Calculated properties

Ni(AsF6)2 [P-1]
functional: HSE06 hybrid DFT
calculated direct band gap: 6.29 eV

Ba₅Er₂Al₂ZrO₁₃ [P6₃/mmc]
functional: r2SCAN meta-GGA
remark: 4f levels left out
calculated direct band gap: 2.95 eV

K₂Tb₂ZrSe₆ [C2/m]
functional: r2SCAN+rVV10
remark: 4f levels left out
calculated direct band gap: 2.15 eV

C₃H₁₄AgClN₆OS₃ [P-1]
functional: HSE06 hybrid DFT
calculated direct band gap: 4.12 eV
calculated band-gap energy (incl. SOC): 4.10 eV

ordered CsMg₀.₅Zn₀.₅As [Ibam]
functional: HSE06 hybrid DFT
calculated direct band gap: 1.30 eV
calculated band-gap energy (incl. SOC): 1.17 eV

KAuGeS₃ [P2₁/c]
functional: r2SCAN+rVV10
calculated direct band gap: 2.56 eV
calculated band-gap energy (incl. SOC): 2.36 eV

IrPCl2 [P3m1]
functional: HSE06 hybrid DFT
calculated direct band gap: 3.74 eV
calculated band-gap energy (incl. SOC): 3.09 eV
calculated minimum direct band gap with spin-orbit coupling: 3.30 eV

hafnium disulfide (HfS₂) [R-3m]
functional: HSE06 hybrid DFT
calculated direct band gap: 2.96 eV
calculated band-gap energy (incl. SOC): 1.74 eV
calculated minimum direct band gap with spin-orbit coupling: 2.86 eV
experiment: HfS2 (P-3m1): band gap 2.02 eV (300 K, transmittance and thermoreflectance)